Computed values

Task: estimate the r²SCAN+rVV10 result for rhombohedral Mn₂P₂S₃Se₃ (R3, No. 146).
Answer: largest single-site spin moment (m_max) 4.376 μB
In experiments on MnPS1.5Se1.5 (alloy, layered rhombohedral, MnPSe3 type, R-3), the ordered moment is 4.37 μB (for Mn, 15 K, neutron magnetic PDF).

Task: estimate the MACE-MPA-0 (machine-learned potential) result for triclinic SnMgS₃ (P1, No. 1).
Answer: Voigt–Reuss–Hill shear modulus 20.90 GPa, VRH Young's modulus 54.87 GPa, VRH Poisson's ratio 0.313, longitudinal sound speed in the polycrystalline material 4.677 km s⁻¹, transverse sound velocity v_t of the polycrystalline aggregate 2.442 km s⁻¹ and Debye temperature from elastic constants 287.4 K